tetragonal BaSc₂ZrO₆ (space group P4/mmm, #123), with the lattice vectors of BaAl₂ZrO₆ by HSE03 → computed minimum direct band gap 2.366 eV
MgRuSn4 (space group I4/mcm), +1.2% biaxial strain in the (001) plane by DFT (r2SCAN) (remark: doubtful) → average DOS within approximately ±0.4 eV of the Fermi level 0.236 states/eV per atom
rhombohedral GeSb₂Se₂Te₂ (space group R3̄m, #166) by rVV10 (remark: doubtful) → average DOS within approximately ±0.2 eV of the Fermi level 0.072 states/eV per atom
hexagonal Mg₃Se₂Te (space group P6₃mc, #186) by PET-OMAD-S+D3(BJ) (machine-learned potential) → Hill shear modulus 11.49 GPa, polycrystalline Young's modulus (Hill) 31.76 GPa, C11 61.96 GPa, C12 40.82 GPa, C13 34.00 GPa, C33 62.45 GPa
rhombohedral ordered Hf₀.₅Zr₀.₅N (space group R3̄m, #166) by AM05 → average DOS within approximately ±0.4 eV of the Fermi level 0.314 states/eV per atom
cubic IrCo₃ (space group Pm3̄m, #221), with the lattice vectors of TiCo₃ by PW91 → computed energy gap 0.00 eV
hexagonal Ti₆VSiC₄ (space group P6̄m2, #187) by WC (remark: doubtful: the run may have ended in a false, metastable or unconverged electronic or spin state) → average DOS within approximately ±0.4 eV of the Fermi level 0.526 states/eV per atom, maximum site-projected spin moment 0.007 μ_B
trigonal InBNAs (space group P3m1, #156), with the lattice vectors of InBNP by rev-vdW-DF2 → average nearest-neighbor distance ⟨dNN⟩ 2.096 angstrom, average As-site bond length (3 nearest neighbors) 2.020 angstrom
trigonal Ag₃Bi₂AsSe₆ (space group P3̄m1, #164) by PET-MAD-S 1.6 (machine-learned potential) → E_form -0.23 eV atom⁻¹
rhombohedral In₂GaAl₂P₅ (space group R3m, #160), uniaxial strain ∥ [11̄00]: +1.2% by DFT (r2SCAN) → E_strain 1.166 meV atom⁻¹, uniaxial tensile stress (negative in compression) 1.387 GPa
PbSnI6 (space group R3), -0.8% uniaxial strain along [11-20] by rev-vdW-DF2 → V/N 41.2 Å3/atom
tetragonal CdZrO₂Br₂ (space group P4mm, #99), at a pressure of 4 GPa by PBE+D3(BJ) → ΔV/V -8.527 %
tetragonal TiCrC₂ (space group P4/mmm, #123) by PET-OMat-S (machine-learned potential) → V/N 9.4 Å3/atom
trigonal ordered InSe₀.₇₅S₀.₂₅ (space group P3m1, #156) by DFT (LDA) → computed minimum direct band gap 0.311 eV
rhombohedral HfZr₂CrF₁₂ (space group R3̄m, #166) by DFT (PBEsol) → V/N 17.9 Å3/atom
cubic K₂AuMnF₆ (space group Fm3̄m, #225) by DFT (PBEsol) → total magnetic moment per atom 0.40 μ_B/atom
cubic Ag₂Se (space group Pn3̄m, #224), at a pressure of 1 GPa by PBE0@PBE → computed minimum direct band gap 3.391 eV; vs observed: Ag2Se (P212121) at ambient pressure: band gap 0.07 eV (approximate)
hexagonal ZnGeN₂ (space group P6̄m2, #187) by PBE+D3(BJ) → average DOS within approximately ±0.2 eV of the Fermi level 0.387 states/eV per atom, mean Fermi velocity ⟨vF⟩ 3.403 10⁵ m/s
triclinic Si₂GeN₄ (space group P1, #1), [010] axis strained by +1%, remaining dimensions unchanged by DFT (PBEsol) (remark: without LO-TO splitting) → highest phonon wavenumber at q = 0 (without LO–TO splitting) 991 cm^-1
trigonal TaMoN (space group P3m1, #156) by TPSS → average DOS within approximately ±0.2 eV of the Fermi level 0.634 states/eV per atom, mean Fermi velocity ⟨vF⟩ 5.515 10⁵ m/s
orthorhombic ordered W₀.₇₅Mo₀.₂₅Se₂ (space group Cmcm, #63) by optB88-vdW (remark: doubtful: it includes the strain energy of another functional's geometry) → relative energy vs. Pmm2 ordering -0.465 meV atom⁻¹
tetragonal Li₂ZnOSe (space group P4/mmm, #123), uniaxial strain ∥ [100]: +2.4% by MACE-MPA-0 (machine-learned potential) → V/N 13.4 Å3/atom
monoclinic HfTaC₂ (space group Pm, #6) by DFT (r2SCAN) → average DOS within approximately ±0.4 eV of the Fermi level 0.235 states/eV per atom
FeSi-type RuSi (space group P213) by DFT (PBE) → V/N 13.3 Å3/atom
cubic BaZrO₃, uniaxial strain ∥ [110]: -1.6% by DFT (r2SCAN) → E_strain 3.212 meV atom⁻¹, uniaxial tensile stress (negative in compression) -3.996 GPa
orthorhombic SnSe (space group Cmcm, #63), uniaxial strain ∥ [100]: -1.5% by rVV10 → V/N 28.0 Å3/atom; vs observed: unstrained SnSe (Fm-3m): volume 27.27 Å³/atom (diffraction)
trigonal TiTaW₂ (space group P3̄m1, #164), uniaxial strain ∥ [112̄0]: +1% by LAK → computed energy gap 0.00 eV
monoclinic TiGe₂O₆ (space group C2, #5), (010)-plane biaxial strain: -3% by SevenNet-l3i5 (machine-learned potential) → V/N 15.6 Å3/atom
CaF2-type NiSi₂, uniaxial strain ∥ [110]: -2% by DFT (PBEsol) → volumetric mass density 4.904 g/cm^3, average nearest-neighbor distance ⟨dNN⟩ 2.323 angstrom, min. Si–1NN distance 2.323 angstrom, largest Si–ligand distance in the first coordination shell 2.336 angstrom, average transverse strain 0.702 %; vs observed: unstrained NiSi2 (Fm-3m): density 4.8 g/cm³ (300 K)
orthorhombic NbMo (space group Cmmm, #65) by SCAN → V/N 16.7 Å3/atom
WMo3N4 (space group P-3m1), -2% biaxial strain in the (0001) plane by DFT (PBE) → V/N 9.8 Å3/atom
tetragonal Hf₂Au (space group I4/mmm, #139) by MACE-MPA-0 (machine-learned potential) → V/N 20.3 Å3/atom; vs observed: volume 20.19 Å³/atom (diffraction)